{"formula": "tetragonal LaBiOSe2", "sg": "P4/nmm", "xc": "DFT (PBEsol)", "a-axis lattice constant [Å]": 4.093, "c-axis length [Å]": 14.60, "mass density [g/cc]": 7.083, "⟨d_NN⟩ [Å]": 2.594, "minimum nearest-neighbour distance [Å]": 2.376, "experiment": "a = 4.157, c = 14.107 Å (powder)"}
{"formula": "trigonal Mg2CdZnO4", "sg": "P3m1", "xc": "MACE-MPA-0 (machine-learned potential)", "Voigt–Reuss–Hill shear modulus [GPa]": 34.12, "Young's modulus (Voigt–Reuss–Hill average) [GPa]": 92.23, "C11 [GPa]": 148.7, "C12 [GPa]": 79.15, "C13 [GPa]": 75.74, "C33 [GPa]": 174.8}
{"formula": "FeNiB2", "sg": "Amm2", "case": "Al substituting for Ni, 1 in 6", "xc": "DFT (PBE)", "density of states within about 0.4 eV of the Fermi energy [states/eV per atom]": 0.476, "degree of spin polarisation around E_F [%]": -20.48, "total spin magnetic moment of the cell [μ_B]": 7.23, "maximum spin magnetic moment on a single atom [μ_B]": 1.192}
{"formula": "CrTiHfN3", "sg": "Imm2", "case": "(010) surface, 6.5 Å film", "xc": "DFT (PBEsol)", "surface formation energy [J m-2]": 1.40}
{"formula": "Ge3SSeTe", "sg": "P3m1", "case": "(11-20) surface, 4.0 Å film", "xc": "DFT (PBEsol)", "⟨d_NN⟩ [Å]": 2.528, "slab thickness d between the centres of the outermost atoms [Å]": 2.283, "minimum nearest-neighbour distance [Å]": 2.423}
{"formula": "CdBr2", "case": "ultrathin sheet", "xc": "HSE06@PBE", "electron affinity (EA) [eV]": 3.61}
{"formula": "tetragonal HfTiO4", "sg": "P-421m", "case": "(100) surface plane, slab thickness = 7.0 Å", "xc": "DFT (PBE)", "electron affinity (EA) [eV]": 4.66}
{"formula": "rhombohedral Zr2IrAuSn2", "sg": "R3m", "case": "(11-20) surface plane, slab thickness = 6.8 Å", "xc": "DFT (PBEsol)", "calculated VBM–CBM gap [eV]": 0.00}
{"formula": "rhombohedral Pb2SSe", "sg": "R-3m", "xc": "DFT (PBE)", "formation energy per atom [eV/atom]": -0.55}
{"formula": "orthorhombic NbMo5", "sg": "Cmmm", "case": "(010) surface plane, slab thickness = 4.5 Å", "xc": "DFT (PBE)", "remark": "doubtful: it includes the strain energy of another functional's geometry", "surface formation energy [J m-2]": 2.63}
{"formula": "rhombohedral HfTaC2", "sg": "R-3m", "case": "(11-20) surface plane, slab thickness = 9.6 Å", "xc": "r2SCAN meta-GGA", "remark": "doubtful: it includes the strain energy of another functional's geometry", "surface formation energy [J m-2]": 3.74}
{"formula": "cubic Cs4Sn3PbCl12", "sg": "Im-3m", "xc": "PBE+D3(BJ)", "remark": "doubtful: it includes the strain energy of another functional's geometry", "energy of mixing ΔE_mix (reference states: CsPbCl3 and CsSnCl3, both in space group Pm-3m) [meV per atom]": 0.851}
{"formula": "InGaNAs", "sg": "P3m1", "case": "neutral N vacancy, 36-atom cell, from the pure elements", "xc": "DFT (PBE)", "formation energy [eV]": 0.92}
{"formula": "2H-WTe2", "case": "ultrathin sheet, 2-layer", "xc": "DFT (PBE)", "ionization potential [eV]": 3.94}
{"formula": "monoclinic GaAl3B2N6", "sg": "Cm", "case": "neutral B-site vacancy (site 2 of 2), 36-atom supercell", "xc": "DFT (PBEsol)", "mean radial shift ⟨Δr⟩ of the defect's first neighbours (negative if inward) [Å]": 0.365, "largest displacement of a host atom [Å]": 0.509}
{"formula": "orthorhombic Cu3Al", "sg": "Pmmn", "case": "(100) surface plane, slab thickness = 8.3 Å", "xc": "r2SCAN meta-GGA", "⟨d_NN⟩ [Å]": 2.538, "slab thickness d between the centres of the outermost atoms [Å]": 6.427, "minimum nearest-neighbour distance [Å]": 2.529}
{"formula": "Li2Pd2PtSN8", "sg": "C2/m", "xc": "r2SCAN meta-GGA", "formation energy per atom [eV/atom]": 0.75}
{"formula": "orthorhombic Ta2NbN3", "sg": "Ima2", "case": "(010) surface plane, slab thickness = 13.4 Å", "xc": "MACE-MPA-0 (machine-learned potential)", "surface formation energy [J m-2]": 2.21}
{"formula": "trigonal SnBi2Sb2Te7", "sg": "P-3m1", "case": "Sb-site Si, 16.7% Si-doped", "xc": "r²SCANh", "remark": "doubtful", "total spin magnetic moment of the cell [μ_B]": 0.000, "maximum spin magnetic moment on a single atom [μ_B]": 0.000}
{"formula": "orthorhombic PtGe2", "sg": "Pnnm", "case": "(010) surface plane, slab thickness = 15.7 Å", "xc": "rSCAN", "remark": "doubtful: it includes the strain energy of another functional's geometry", "surface formation energy [J m-2]": 1.11}
{"formula": "orthorhombic HfZr3O8", "sg": "Amm2", "case": "neutral O-site vacancy (site 6 of 6), 24-atom supercell, referenced to the pure elements", "xc": "r2SCAN meta-GGA", "remark": "doubtful", "formation energy [eV]": 6.66}
{"formula": "orthorhombic AgCuS", "sg": "Cmcm", "xc": "vdW-DF-C09", "remark": "doubtful: it includes the strain energy of another functional's geometry", "formation energy per atom [eV/atom]": -0.10}
{"formula": "tetragonal Tl2AlInSe4", "sg": "I-42m", "case": "(100) surface plane, slab thickness = 4.0 Å", "xc": "HSE06@PBE", "ionization potential [eV]": 6.08}
{"formula": "fluorite-type CoSi2", "case": "neutral Co self-interstitial, Si-rich case, periodic cell with 24 atoms", "xc": "r2SCAN meta-GGA", "remark": "doubtful: it includes the strain energy of another functional's geometry", "formation energy [eV]": 1.12}
{"formula": "tetragonal InAl2PAs2", "sg": "I-4m2", "case": "(100) surface plane, slab thickness = 4.1 Å", "xc": "DFT-LDA", "remark": "doubtful: it includes the strain energy of another functional's geometry", "surface formation energy [J m-2]": 0.71}
{"formula": "orthorhombic ScInAlN3", "sg": "Imm2", "case": "(010) surface plane, slab thickness = 8.9 Å", "xc": "LAK", "ionization potential [eV]": 4.49}
{"formula": "cubic CoNi3Si8", "sg": "Pm-3m", "case": "Ni-site Pt, site fraction 1/6", "xc": "DFT (PBE)", "ΔE_sub [eV]": 0.12}
{"formula": "Hf3TaS3Se5", "case": "Cl substituting for S (site 3 of 3) in a sheet, 16.7% Cl", "xc": "r2SCAN meta-GGA", "density of states within about 0.4 eV of the Fermi energy [states/eV per atom]": 0.297}
{"formula": "monoclinic FePtSi2", "sg": "P21", "xc": "DFT (PBE)", "a-axis lattice constant [Å]": 4.620, "lattice constant b [Å]": 4.687, "c-axis length [Å]": 4.721, "mass density [g/cc]": 9.982, "⟨d_NN⟩ [Å]": 2.430, "cell angle beta (conventional cell) [degrees]": 91.89}
{"formula": "Pd5CaSe", "sg": "P4/mmm", "case": "Zn substituting for Ca, 1 in 4", "xc": "DFT (PBEsol)", "ΔE_sub [eV]": 0.80}
{"formula": "monoclinic Si2SnGe", "sg": "P21/m", "xc": "DFT (PBEsol)", "energy of mixing ΔE_mix (reference states: SiSn and SiGe, both in space group R-3m) [meV per atom]": 22.14}
{"formula": "hexagonal SnGe", "sg": "P63mc", "case": "(11-20) surface plane, H-passivated thin film, t = 4.3 Å", "xc": "PBE+D3(BJ)", "ionization potential [eV]": 5.32}